BiSbGeO5 in Cm, uniaxial [001] strain of +0.8% by GGA-PBEsol -> total (electronic + ionic) dielectric constant 36
CaRbCsH4 in I4mm by GGA-PBEsol -> total (electronic + ionic) dielectric constant 9
ZnLi2Cl4 in P-42m by SG4 -> total (electronic + ionic) dielectric constant 5
TlLaSe2 in R-3m by GGA-PBEsol -> total (electronic + ionic) dielectric constant 21
α-CaF2, uniaxial [110] strain of -1% by r²SCAN+D4 -> total (electronic + ionic) dielectric constant 7 [measured: unstrained CaF2 (fluorite, Fm-3m): static permittivity 6.81]
Bi2Si2O7 in C2/m, at a pressure of 12 GPa by GGA-PBEsol -> total (electronic + ionic) dielectric constant 16
ZrSiC2 in P63mc by GGA-PBEsol (remark: doubtful) -> total (electronic + ionic) dielectric constant 23
Be6S5O in P31m by r²SCAN -> total (electronic + ionic) dielectric constant 8
AlPS3Se in P1, +1.6% biaxial strain in (001), no Poisson relaxation by GGA-PBEsol -> total (electronic + ionic) dielectric constant 8
CdCa2AsSb in Cmc21 by GGA-PBEsol (remark: doubtful) -> total (electronic + ionic) dielectric constant 19
ordered SrS0.25Se0.75 in Cmmm, with the lattice vectors of Ba4SSe3 by GGA-PBEsol -> total (electronic + ionic) dielectric constant 19
CaCs2H2F2 in I4/mmm, at a pressure of 2 GPa by r²SCAN -> total (electronic + ionic) dielectric constant 7
Bi2SrO4 in C2/m by r²SCAN -> total (electronic + ionic) dielectric constant 26
ZnCdMg2Se4 in P-4m2, (110) biaxial strain, ε = +2% by GGA-PBEsol -> total (electronic + ionic) dielectric constant 9
Ga3BP4 in R3m, uniaxial [0001] strain of -1% by r²SCAN (remark: doubtful) -> total (electronic + ionic) dielectric constant 11
RhRb3H6 in Fm-3m, -2.4% strain along [110], no Poisson relaxation by r²SCAN -> total (electronic + ionic) dielectric constant 7
Ga4TeS3Se2 in Cm by GGA-PBEsol -> total (electronic + ionic) dielectric constant 9
Cd3PbS4 in I-42m by GGA-PBEsol -> total (electronic + ionic) dielectric constant 11
scheelite-type HfSiO4 in I41/a by GGA-PBEsol -> total (electronic + ionic) dielectric constant 15 [measured: HfSiO4 (I41/amd): static permittivity 9.71 (powder, LCR meter at 1 MHz)]
CdP2 in Pna21, -1.5% uniaxial strain along [010] by r²SCAN -> total (electronic + ionic) dielectric constant 11
VCa2AsO7 in Cm, uniaxial [100] strain of +1% by r²SCAN -> total (electronic + ionic) dielectric constant 8
InHgCsF6 in P312 by r²SCAN -> total (electronic + ionic) dielectric constant 6
rhombohedral beta-CuCNS by r²SCAN -> total (electronic + ionic) dielectric constant 5
PbCaAg2Cl6 in R3 by r²SCAN -> total (electronic + ionic) dielectric constant 11